First-principles data

CdCo$_3$O$_4$ (P3m1) by PW91 (remark: not the ground state; doubtful) -> D(E) averaged from about 0.2 eV below to about 0.2 eV above E$_F$ 0.767 states/eV per atom, spin polarization near the Fermi level -91.25 %
FePtNi (Imm2) by MACE-MPA-0 (machine-learned potential) -> compression modulus 215 GPa
titanium trisulphide (P2$_1$/m), -1.5% biaxial strain in the (001) plane by PET-MAD-S 1.6+D3(BJ) (machine-learned potential) -> average volume per atom 18 Å3/atom [observed: unstrained TiS3 (P21/m): volume 18.12 Å³/atom (293 K, diffraction)]
Pb$_4$Bi$_2$PN (Amm2) by LDA+SOC -> D(E) averaged from about 0.2 eV below to about 0.2 eV above E$_F$ 0.502 states/eV per atom
Co2PdSi6 (P-3m1) by PET-OMat-S (machine-learned potential) (remark: without LO-TO splitting) -> maximum zone-center phonon frequency (no LO-TO splitting) 367 cm^-1
AlSb (Cmcm) by PET-OMat-S (machine-learned potential) -> average volume per atom 25 Å3/atom [observed: AlSb (F-43m): volume 28.86 Å³/atom (diffraction)]
Co$_2$GaAl (P4/mmm), +0.8% biaxial strain in the (100) plane by GGA-PBEsol -> D(E) averaged from about 0.2 eV below to about 0.2 eV above E$_F$ 0.518 states/eV per atom, mean Fermi velocity ⟨v$_F$⟩ 2.612 10⁵ m/s, strain energy 1.214 meV per atom, half-trace of the in-plane stress tensor (compression negative) 2.031 GPa
SnSi$_3$Ge$_4$ (Cm) by rev-vdW-DF2 -> D(E) averaged from about 0.4 eV below to about 0.4 eV above E$_F$ 0.080 states/eV per atom
Cd$_3$GaN (Pm$\bar{3}$m) by PET-OMAD-S (machine-learned potential) -> compression modulus 73 GPa
WMoAl$_{10}$ (P312), -0.75% uniaxial strain along [1-100] by EAM (force field) -> average volume per atom 17 Å3/atom
Ga$_5$Al$_5$C$_6$N$_2$ (P3m1) by MACE-MPA-0 (machine-learned potential) -> average volume per atom 12 Å3/atom
Ta$_2$NbCo$_9$ (P$\bar{3}$m1) by LDA -> D(E) averaged from about 0.4 eV below to about 0.4 eV above E$_F$ 1.130 states/eV per atom
MgAg$_6$P$_4$ (P$\bar{6}$m2) by MACE-MPA-0 (machine-learned potential) -> formation enthalpy 0.1 eV atom⁻¹
HfSiC$_2$ (P3m1), on the lattice of TiSiC2 by r²SCAN -> calculated energy band gap 1.3 eV
InGaO$_2$ (P3m1) by r²SCAN (remark: doubtful) -> D(E) averaged from about 0.2 eV below to about 0.2 eV above E$_F$ 0.111 states/eV per atom
Li2NbOsO6 (R3), +2.4% biaxial strain in the (0001) plane, other dimensions held by SevenNet-0 (machine-learned potential) -> strain energy 9.023 meV per atom, half-trace of the in-plane stress tensor (compression negative) 5.454 GPa
SrPbZrHfO$_6$ (Pm) by SevenNet-l3i5 (machine-learned potential) -> lowest Γ-point phonon frequency excluding acoustic modes (imaginary reported as negative) 51.70 cm^-1
CoCuAl$_4$O$_8$ (F$\bar{4}$3m) by RPBE -> net spin moment 0.3 μ_B/atom
plumbic oxide (P4$_2$/mnm) by CHGNet 0.3.0 (machine-learned potential) -> average volume per atom 17 Å3/atom [observed: volume 13.87 Å³/atom (diffraction)]
HfZr (P$\bar{6}$m2) by GGA-PBE -> compression modulus 106 GPa
dinickel germanide (P6$_3$/mmc) by GGA-PBE -> D(E) averaged from about 0.2 eV below to about 0.2 eV above E$_F$ 0.631 states/eV per atom
Sr$_2$FeTaO$_6$ (P4/mmm) by r²SCAN -> unit cell dimension a 3.961 angstrom, c-axis lattice parameter 8.100 angstrom, density 6.638 g cm⁻³, average nearest-neighbor distance ⟨d$_{NN}$⟩ 2.108 angstrom, shortest O–neighbor distance in the first coordination shell 1.957 angstrom, longest O–neighbour distance in the first coordination sphere 2.093 angstrom
cubic barium zirconium oxide (Pm$\bar{3}$m), +1.6% biaxial strain in the (110) plane, other dimensions held by PET-OMAD-S (machine-learned potential) -> strain energy 8.188 meV per atom, half-trace of the in-plane stress tensor (compression negative) 5.376 GPa
ThP2 (P4/nmm) by r2SCAN+SOC -> formation enthalpy -1.2 eV atom⁻¹
MnFePtPd$_5$ (Pmmm), on the lattice of MnFePtNi5 by GGA-PBEsol -> D(E) averaged from about 0.2 eV below to about 0.2 eV above E$_F$ 0.711 states/eV per atom, spin polarization near the Fermi level -2.97 %, largest atomic spin magnetic moment 3.396 μ_B
Mg3CdS4 (P-43m), -4.5% biaxial strain in the (111) plane by SevenNet-l3i5 (machine-learned potential) -> average volume per atom 23 Å3/atom
TiMoSe$_4$ (P$\bar{3}$m1), on the lattice of WMoSe4 by PBE+D3(BJ) -> average nearest-neighbor distance ⟨d$_{NN}$⟩ 2.524 angstrom, average nearest-neighbor distance at the 6-coordinate Ti site 2.523 angstrom
Sc$_3$AlO$_6$ (Pm) by SevenNet-l3i5 (machine-learned potential) -> average volume per atom 12 Å3/atom
Hf$_3$SnSe$_8$ (P$\bar{3}$m1), +1.6% biaxial strain in the (0001) plane by LDA -> D(E) averaged from about 0.4 eV below to about 0.4 eV above E$_F$ 0.217 states/eV per atom
In$_8$P$_7$As (R3) by PBE+D4 -> average volume per atom 24 Å3/atom
Al2V3Mo3 (Pmm2) by LDA -> D(E) averaged from about 0.2 eV below to about 0.2 eV above E$_F$ 1.019 states/eV per atom
PbSrTi2O6 (P4mm), on the lattice of BaSrTi2O6 by GGA-PBE (remark: doubtful) -> electron effective mass 0.74 mₑ